DFT results

When CoPt (P4/mmm) is measured, the net moment is 1.2 μB/atom. According to DFT (LDA), L10 CoPt (P4/mmm) has a total magnetic moment per atom of 1.08 μB/atom.
At the DFT (PBEsol) level, Fe$_{6}$V$_{7}$ (R$\bar{3}$m) shows a total magnetic moment per atom of 0.33 μB/atom.
At the hybrid DFT (HSE06) level, Ni$_{5}$Co (Cmmm) shows a total magnetic moment per atom of 0.99 μB/atom.
According to rMS-RPBEl, the (100) surface of Pb2FeTaO6 (I4/m) (8.4 Å film) (remark: not the ground state) has a total magnetic moment per atom of 0.50 μB/atom.
At the DFT (r2SCAN) level, a (11$\bar{2}$0) slab of Ni$_{7}$Pd (R$\bar{3}$m) (6.3 Å film) shows a total magnetic moment per atom of 0.73 μB/atom.
At the vdW-DF2 level, a (100) slab of Ni$_{3}$Rh (I4/mmm) (5.3 Å film) shows a total magnetic moment per atom of 0.65 μB/atom.
At the DFT (r2SCAN) level, the (101) surface of CrRu5Si4 (P4/mmm) (8.5 Å film) (remark: not the ground state; doubtful) shows a total magnetic moment per atom of 0.24 μB/atom.
According to hybrid DFT (HSE06), Sc3Hf3MnTe2 (P-62m) has a total magnetic moment per atom of 0.29 μB/atom.
At the DFT (LDA) level, a two-dimensional crystal of MoCu$_{2}$Br$_{6}$ (R$\bar{3}$) (2 layers) shows a total magnetic moment per atom of 0.22 μB/atom.
At the hybrid DFT (HSE06) level, a (11$\bar{2}$0) slab of FePtO$_{2}$ (R$\bar{3}$m) (4.2 Å film) (remark: doubtful: the run may have ended in a false, metastable or unconverged electronic or spin state) shows a total magnetic moment per atom of 0.88 μB/atom.
According to HSE12s, a (001) film of FeF2 (about 10 Å thick, with H for the outermost F) has a total magnetic moment per atom of 1.33 μB/atom.
According to DFT (LDA), the (110) surface of MnRu2As (Fm-3m) (6.3 Å film) has a total magnetic moment per atom of 0.77 μB/atom.
At the DFT (r2SCAN) level, a (001) slab of Cu$_{6}$Pd$_{5}$Fe (Immm) (11.5 Å film) shows a total magnetic moment per atom of 0.34 μB/atom.
According to DFT (LDA), AlRu$_{4}$Ge$_{5}$ (Amm2) has a total magnetic moment per atom of 0.00 μB/atom.
At the DFT (LDA) level, a (110) slab of MnMoAs (F$\bar{4}$3m) (11.9 Å film) shows a total magnetic moment per atom of 0.24 μB/atom.
According to DFT (LDA), a (100) slab of MnGe$_{4}$Se$_{5}$ (I4) (8.7 Å film) has a total magnetic moment per atom of 0.50 μB/atom.
According to hybrid DFT (HSE06), a (100) slab of Ga$_{2}$Zn$_{2}$Mn$_{3}$ (C2/m) (9.0 Å film) has a total magnetic moment per atom of 1.55 μB/atom.
According to BEEF-vdW, RhCoPt2 (R-3m) has a total magnetic moment per atom of 0.64 μB/atom.
At the DFT (PBEsol) level, a (100) slab of CrPrO$_{4}$ (I4$_{1}$/amd) (3.6 Å film) shows a total magnetic moment per atom of 0.50 μB/atom.
At the DFT (r2SCAN) level, the (10-10) surface of Ba3FeSb2O6 (P-3m1) (10.0 Å film) (remark: not the ground state) shows a total magnetic moment per atom of 0.34 μB/atom.
At the DFT (r2SCAN) level, NiCoRu$_{2}$ (Pmmm) shows a total magnetic moment per atom of 0.56 μB/atom.
At the DFT (PBEsol) level, a (11$\bar{2}$0) slab of Cu$_{4}$NiCo (P3m1) (3.7 Å film) shows a total magnetic moment per atom of 0.42 μB/atom.
According to DFT (PBEsol), a (100) slab of FeRu$_{3}$Sc$_{4}$ (I4/mmm) (6.7 Å film) (remark: doubtful) has a total magnetic moment per atom of 0.34 μB/atom.
According to hybrid DFT (HSE06), a (10$\bar{1}$0) slab of Fe$_{3}$W$_{2}$P (P6$_{3}$/mmc) (8.2 Å film) has a total magnetic moment per atom of 1.31 μB/atom.
According to hybrid DFT (HSE06), Ca2Mn2VO8 (C2) has a total magnetic moment per atom of 0.54 μB/atom.
According to DFT (LDA), CuFeHf$_{2}$ (P4/mmm) has a total magnetic moment per atom of 0.02 μB/atom.
According to LDA+SOC, the (110) surface of Sc3CoIn2 (P4/mmm) (4.5 Å film) has a total magnetic moment per atom of 0.00 μB/atom.
According to optB88-vdW, the (10-11) surface of Ni3Cu2 (R-3m) (8.5 Å film) has a total magnetic moment per atom of 0.34 μB/atom.
According to BEEF-vdW, a (100) slab of VTiO$_{4}$ (Pmma) (7.6 Å film) has a total magnetic moment per atom of 0.17 μB/atom.
At the hybrid DFT (HSE06) level, Fe4Co3Pd (I4/mmm) shows a total magnetic moment per atom of 2.30 μB/atom.
According to DFT (r2SCAN), U$_{2}$N$_{2}$Te (I4/mmm) has a total magnetic moment per atom of 0.80 μB/atom.
At the GAM level, a (100) slab of NbVO$_{4}$ (Cmm2) (6.6 Å film) shows a total magnetic moment per atom of 0.33 μB/atom.